DFT results

Compound & Symmetry & System & experiment & Method & Remark & Result \\
\hline
Ga$_3$Nb$_5$ & No. 140 & - & formation enthalpy -212 kJ/mol (powder, high-temperature direct synthesis calorimetry) & r2SCAN meta-GGA & - & formation energy -0.41 eV per atom \\
ruthenium(IV) oxide & No. 205 & - & C44 144 GPa (Brillouin scattering) & r²SCAN+rVV10 & - & C$_{33}$ 459 GPa; C$_{44}$ 178 GPa; C$_{66}$ 178 GPa \\
PbFeO$_4$B & No. 62 & - & a = 7.009, b = 5.941, c = 8.334 Å (293 K, diffraction, on the paper's own axes) & r²SCAN+D3 & - & a-axis lattice constant 6.924 Å; b-axis lattice constant 5.954 Å; lattice parameter c 8.426 Å \\
spinel ZnGa2O4 & Fd-3m & - & - & r²SCAN0 & - & cell volume per atom 10.1 Å³ per atom \\
SnIrMn & No. 216 & - & - & vdW-DF3-opt2 & - & spin moment per Mn atom 3.43 μB \\
γ-CuBr & F-43m & on the r2SCAN structure & band gap 3.07 eV (1.6 K) & LC-ωPBE & - & calculated bandgap energy 7.07 eV \\
Fe7C3 & Pnma & - & - & r²SCAN+D4 & - & polycrystalline shear modulus G 93.7 GPa; E$_{iso}$ 250 GPa; isotropic transverse contraction ratio 0.336; C$_{11}$ 373 GPa; C$_{12}$ 179 GPa; C$_{13}$ 181 GPa \\
Ta$_2$Tl$_4$S$_{11}$ & No. 2 & - & - & revPBE+D3 & D3 may have made this false; it relaxed far from the starting structure & formation energy -0.61 eV per atom \\
titanium trisulfide & No. 11 & - & - & r²SCAN0 & the highest polar mode's & transverse optical phonon frequency at the Γ point 603 cm-1 \\
B1 chromium nitride & - & - & bulk modulus 257 GPa (powder, 300 K, synchrotron X-ray diffraction in a large-volume press) & BEEF-vdW & - & bulk modulus B 232 GPa \\
wurtz-stannite copper zinc silicon sulfide & - & - & volume 18.26 Å³/atom (296 K, diffraction) & B3LYP & - & cell volume per atom 19.2 Å³ per atom \\
Ba4B11O20F & Cmc21 & on the r2SCAN structure & - & an optimally tuned hybrid with spin-orbit coupling & - & calculated smallest direct band-gap energy E$_g$,dir 8.54 eV \\